First-principles data

r2SCAN meta-GGA gives trigonal barium zincate (BaZnO$_{2}$) (space group P3$_{1}$21) (remark: without LO-TO splitting) a highest-frequency Γ mode without LO–TO splitting of 628 cm^-1.
r2SCAN+rVV10 gives α-tin monoselenide (space group Pnma) (remark: without LO-TO splitting) a highest-frequency Γ mode without LO–TO splitting of 193 cm^-1.
r2SCAN meta-GGA predicts that ScTaO4 (space group C2/c) (remark: without LO-TO splitting) has a highest-frequency Γ mode without LO–TO splitting of 817 cm^-1.
HSE06 hybrid DFT predicts that triclinic Bi4 O11 Ta2 (space group P$\bar{1}$) (remark: without LO-TO splitting) has a highest-frequency Γ mode without LO–TO splitting of 917 cm^-1.
r2SCAN meta-GGA gives orthorhombic Lu1 O3 Pr1 (space group Pnma) (remark: without LO-TO splitting) a highest-frequency Γ mode without LO–TO splitting of 629 cm^-1.
HSE06 hybrid DFT predicts that orthorhombic Ca2 Mo1 O4 (space group Pbca) (remark: without LO-TO splitting) has a highest-frequency Γ mode without LO–TO splitting of 746 cm^-1.
r2SCAN meta-GGA predicts that Ho2Ti2O7 (space group Fd-3m) (remark: without LO-TO splitting) has a highest-frequency Γ mode without LO–TO splitting of 792 cm^-1.
r2SCAN meta-GGA predicts that triclinic Hf7 O16 Si1 (space group P1) (remark: without LO-TO splitting) has a highest-frequency Γ mode without LO–TO splitting of 824 cm^-1.
r2SCAN meta-GGA predicts that GaNb3O9 (space group Pmc21) (remark: without LO-TO splitting) has a highest-frequency Γ mode without LO–TO splitting of 991 cm^-1.
HSE06 hybrid DFT gives monoclinic O4 Y2 (space group C2/m) (remark: without LO-TO splitting) a highest-frequency Γ mode without LO–TO splitting of 989 cm^-1.
r2SCAN meta-GGA gives γ-dicalcium silicate (remark: without LO-TO splitting) a highest-frequency Γ mode without LO–TO splitting of 935 cm^-1.
HSE06 hybrid DFT predicts that wolframite InTaO4 (space group P2/c) (remark: without LO-TO splitting) has a highest-frequency Γ mode without LO–TO splitting of 831 cm^-1. Experiment gives it a highest zone-centre phonon of 829 cm⁻¹ (powder, Raman scattering).
HSE06 hybrid DFT predicts that monoclinic Mg1 O6 Sr2 Te1 (space group C2/m) (remark: without LO-TO splitting) has a highest-frequency Γ mode without LO–TO splitting of 787 cm^-1.
B3LYP predicts that triclinic Ba7 Mg1 O32 W8 (space group P1) (remark: without LO-TO splitting) has a highest-frequency Γ mode without LO–TO splitting of 952 cm^-1.
r2SCAN meta-GGA predicts that tetragonal Li1 O8 Sc1 Se2 (space group I$\bar{4}$) (remark: without LO-TO splitting) has a highest-frequency Γ mode without LO–TO splitting of 840 cm^-1.
r2SCAN meta-GGA predicts that orthorhombic lead tetraborate (PbB$_{4}$O$_{7}$) (space group Pmn2$_{1}$) (remark: without LO-TO splitting) has a highest-frequency Γ mode without LO–TO splitting of 1332 cm^-1.
HSE06 hybrid DFT gives orthorhombic lanthanum yttrium oxide (remark: without LO-TO splitting) a highest-frequency Γ mode without LO–TO splitting of 615 cm^-1.